Computed values

Formula, Space group, System, Theory, Remark, Result, observed
SiSn, P3m1, -, DFT (PBEsol), -, hole mass (harmonic mean over directions) 0.101 m_e, -
CrPtPdNi, P2/m, +0.8% biaxial strain in the (010) plane, DFT (PBEsol), -, lattice constant a 4.557 Å; lattice constant b 2.674 Å; lattice constant c 4.683 Å; density 12.74 g/cm³; mean distance to the nearest neighbour 2.642 Å; shortest distance from Pt to its first shell of neighbours 2.642 Å, -
EuMgAl₃, I4̄m2, -, HISS, -, magnetic moment 1.43 μB/atom, -
K₃Ag₂AuAs₂, C2/m, -, hybrid DFT (HSE06), -, calculated band gap 1.53 eV, -
In₃GaTe₄, -, "freestanding sheet, uniaxial ε = +0.75% along the shortest lattice translation", DFT (PBEsol), doubtful, electron affinity 4.09 eV, -
Pb₃Zn₂S₅, I4/mmm, -, hybrid DFT (HSE06), -, calculated band gap 1.19 eV, -
Sr4CoVO8, Pmmn, -, DFT (r2SCAN), -, "calculated gap between filled and empty bands at the mesh's k-points, which can be wider than the band gap (0 if under 0.1 eV) 0.00 eV", -
CsVN₂, Fd3̄m, -, DFT (r2SCAN), -, electron effective mass 0.26 m_e, -
Cu₃I₂ClBr₆, C2/m, -, DFT (PBEsol), without LO-TO splitting, highest zone-center phonon 212 cm-1, -
CaPb₂O₅, P1̄, -, r2SCAN0, -, onset of strong absorption (10 per μm) 3.160 eV; reflectance at 589 nm 15.06 %; refractive index at 589 nm 2.268; extinction coefficient at 589 nm 0.000; refractive index at 193 nm 1.937; extinction coefficient at 193 nm 0.836, -
RaSnCl₆, R3̄, -, PET-MAD-S 1.6+D3(BJ) (machine-learned potential), without LO-TO splitting, highest zone-center phonon 294 cm-1, -
Sc₃S₄, Cmmm, -, DFT-LDA, -, bulk modulus 88 GPa, -
ZnO, P3m1, +2.4% uniaxial strain along [11-20], DD-RSH-CAM, -, calculated smallest direct gap 3.186 eV; median energy of the optical transitions 11.26 eV, unstrained ZnO (P63mc): band gap 3.3 eV (298 K)
SrZnIn₃, I4mm, -, hybrid DFT (HSE06), -, calculated band gap 0.00 eV, -
ZnMoO₃, R3̄, -, DFT (PBEsol), -, volume 10.6 Å³/atom, -
InGaN₂, R3m, applied [112̄0]–[11̄00] shear of +3.6%, DFT-LDA, -, calculated smallest direct gap 0.179 eV, "In0.5Ga0.5N (alloy, wurtzite, P63mc): band gap 1.75 eV (film, 295 K, optical absorption)"
BaAgAsS₄, I4̄, -, SevenNet-0 (machine-learned potential), -, volume 30.8 Å³/atom, -
palladium monoselenide (PdSe), R3̄m, -, rVV10, -, elastic constant C13 45.85 GPa; elastic constant C33 70.89 GPa; elastic constant C44 15.40 GPa; Poisson's ratio (Hill average) 0.383, -
Sn₂TiO₄, P4₂/mbc, "ε_biax = +4.5% in the (001) plane, all other strains zero", DFT (r2SCAN), -, "hole mass (harmonic mean over directions) 1.003 m_e; energy relative to the unstrained cell 26.97 meV/atom; mean in-plane stress, positive in tension 5.829 GPa", -
C₁₂H₁₀Br₂CdN₂O₄, P1̄, -, MS2, doubtful: it includes the strain energy of another functional's geometry, formation energy -0.39 eV/atom, -
TiIrCu₄, F4̄3m, +2.4% (001) biaxial strain, HISS, -, calculated band gap 0.00 eV, -
Cu₂HgSnS₄, Fmm2, -, DFT (r2SCAN), -, lattice constant a 7.903 Å; lattice constant b 7.909 Å; lattice constant c 10.93 Å; density 5.588 g/cm³; mean distance to the nearest neighbour 2.358 Å, "Cu2HgSnS4 (tetragonal, I-42m): density 5.66 g/cm³ (calculated from X-ray cell)"
Ga₃AlNSb₃, R3m, -, DFT-LDA, -, density of states within about 0.2 eV of the Fermi level 0.175 states/eV per atom, -
V₇Ru, I4/mmm, -3% axial strain in the [001] direction, r2SCAN+rVV10, -, "density of states within about 0.2 eV of the Fermi level 0.993 states/eV per atom; energy relative to the unstrained cell 8.851 meV/atom; uniaxial stress, positive in tension -7.213 GPa", -
Ag₅Pd₃, P2/m, -, DFT (r2SCAN), -, elastic Debye temperature 252.6 K, -
orthorhombic plumbous oxide, -, under 2 GPa, HSE06+D3, -, lattice constant a 5.777 Å; lattice constant b 5.462 Å; lattice constant c 4.679 Å; density 10.04 g/cm³; mean distance to the nearest neighbour 2.217 Å; shortest distance from Pb to its first shell of neighbours 2.217 Å, "PbO (Pbcm): a = 5.489, b = 5.891, c = 4.775 Å (diffraction, on the paper's own axes); PbO (massicot, β, Pbcm) at ambient pressure: density 9520 kg/m³"
ZrMoSi₄C₆, Pmm2, -, MACE-MPA-0 (machine-learned potential), -, lowest optical phonon at the zone centre (negative if imaginary) 31.93 cm⁻¹, -
KBe₂F₅, C2, -, HSE06+BSE, -, binding energy of the lowest direct exciton 2.093 eV; energy of the lowest bright exciton 7.395 eV; refractive index at 589 nm with excitons 1.378, -
Nb₂Pt₃, I4/mmm, -, PET-OMAD-S (machine-learned potential), without LO-TO splitting, highest zone-center phonon 234 cm-1, -
HfTiTa₂Si₄, Pmmm, constrained to the HfTiV₂Si₄ lattice, DFT (r2SCAN), -, mean distance to the nearest neighbour 2.562 Å; mean distance from the Ta site to its 12 nearest neighbours 2.741 Å, -
PuRuB₄, Cmmm, "uniaxially strained by +3% along [010], zero transverse strain", DFT (PBEsol), not the ground state, "density of states within about 0.4 eV of the Fermi level 0.886 states/eV per atom; spin polarisation near the Fermi level 69.96 %; largest spin moment on one atom 4.202 μB; energy relative to the unstrained cell 14.00 meV/atom; uniaxial stress, positive in tension 14.39 GPa", -
Sc4AgCu2Zn, R-3m, -, DFT (PBEsol), without LO-TO splitting, highest zone-center phonon 229 cm-1, -